Computed values

Crystal & Symmetry & Theory & Remark & Result & measured \\
\hline
MoAl₅ & R-3c, #167 & PBE & - & average volume per atom 15.5 Å3/atom & volume = 15.47 Å³/atom (diffraction) \\
trigermanium tetranitride & I-43d, #220 & HSE06@PBE & - & computed VBM–CBM gap 2.98 eV & - \\
WSnHfSe₆ & P3m1, #156 & rev-vdW-DF2 & - & computed VBM–CBM gap 0.00 eV & - \\
manganese nickel nitride & P-4m2, #115 & SevenNet-l3i5 (machine-learned potential) & doubtful & B0 141 GPa & - \\